* Ag (P4132): r²SCAN+rVV10 weighted surface energy γ̄ (Wulff shape) 1.20 J/m^2, Wulff shape flatness 1, elongation of the Wulff shape 1, sphericity Ψ of the equilibrium particle shape 0.99, formation energy at a particle size of 5 nm 0.217 eV/atom [measured: Ag (Fm-3m): mean surface energy = 1.14 J/m²]
* W7S30 (P1): HSE06+D3 formation energy per atom -0.5 eV/atom
* LaAl3(131) surface (Cmcm): r²SCAN vacuum work function 3.9 eV
* LuTi5Pt5AuGe6 (Pmm2): r²SCAN formation energy per atom -0.9 eV/atom
* wurtzite ZnS: r²SCAN+rVV10 average volume per atom 19 Å³/atom [measured: volume = 19.81 Å³/atom (diffraction)]
* bismuthinite (Bi2S3): r²SCAN+D4 formation energy per atom -0.5 eV/atom [measured: formation enthalpy = -143.1 kJ/mol (orthorhombic, 298 K)]
* Cs2AgScCl6 (Fm-3m): r²SCAN+rVV10 B_0 34 GPa
* KMoO3 (Pm-3m): r²SCAN+rVV10 (remark: the magnetic order is undecided) largest site-resolved magnetic moment 0.07 μB, saturation magnetisation μ_0M_s 0.03 T, spin polarization ratio at the Fermi energy (absolute value) 3 %, energy gain of the FM state over the most stable alternative spin configuration 0.0 meV per magnetic atom
* Y3Ta12NbO36 (P1), without spin polarization: r²SCANh calculated band gap 1.5 eV
* Ag3Fe3Ga2Se8 (P-4): r²SCAN crystallographic density D_x 5.44 g/cm³, formation energy with respect to competing phases 52 meV/atom, cohesive energy (E_coh) 3.44 eV/atom, electronic DOS g(E_F) 0.40 per eV per atom
* Zr2GeAsSeS (P-4m2): DFT-LDA formation energy per atom -1.2 eV/atom
* ordered Ge0.125Si0.875 (Pbam): HSE calculated minimum direct band gap 1.34 eV, calculated E_g (with SOC) 1.32 eV
* NaSbS2 (P1): r²SCAN crystallographic density D_x 3.49 g/cm³, formation energy with respect to competing phases 21 meV/atom, cohesive energy (E_coh) 3.17 eV/atom [measured: NaSbS2 (β, NaCl type, high-temperature modification, Fm-3m): density = 3.6 g/cm³ (X-ray density)]
* ordered BeTe0.5Se0.5 (I-42d): a search for surface states (r²SCAN+rVV10) (remark: may differ on a face or cut of like energy) semilocal-DFT surface bandgap 2.29 eV
* Ba3PdHf2O9 (P-3m1): r²SCANh calculated band gap 3.1 eV
* CsW4Ni20Cu4Te4 (P4/mmm): r²SCAN+rVV10 B_0 65 GPa
* Hf4Co7Si4 (P-43m), elements: metals: r²SCAN minimum site-exchange energy of two unlike atoms 3.00 eV
* NbOBr3 (P-421m): r²SCAN+rVV10 magnetization M 0.0 Bohr magnetons per atom
* Li2HgSn2F12 (R-3), (11-20) surface: r²SCAN+rVV10 surface energy per unit area 0.6 J/m^2
* GdMgBO4 (Pnma): harmonic phonons (r²SCAN, with PBEsol's Born charges) min ω_opt(Γ) (r2SCAN, < 0 if imaginary) 94 1/cm, highest Γ-point phonon frequency without LO-TO splitting (r2SCAN) 1006 1/cm, r2SCAN frequency of the softest cell-doubling mode (imaginary shown as negative) 51 1/cm, largest imaginary phonon frequency (r2SCAN, given as negative, 0 if none) 0 1/cm, maximum phonon frequency (r2SCAN) 1104 1/cm, average phonon frequency (r2SCAN) 458 1/cm
* LaYO3 (R-3), site: La1: an estimate of Ce³⁺'s light (PBEsol ΔSCF and a learned potential's force constants) estimated Ce³⁺ Stokes shift 0.44 eV, est. emission FWHM per band (Ce³⁺ doublet, 300 K) 286 meV
* ThP2O7 (P-1): r²SCAN average volume per atom 17 Å³/atom
* Ga9Ge2SiBiAs5 (Cm): r²SCAN calculated band gap 0.0 eV
* Mg2WMoN4 (P-6m2), interstitial H: r²SCAN ΔV_rel(H_i) 4.2 Å^3, change in total cell magnetisation on addition of one hydrogen atom 0.00 μB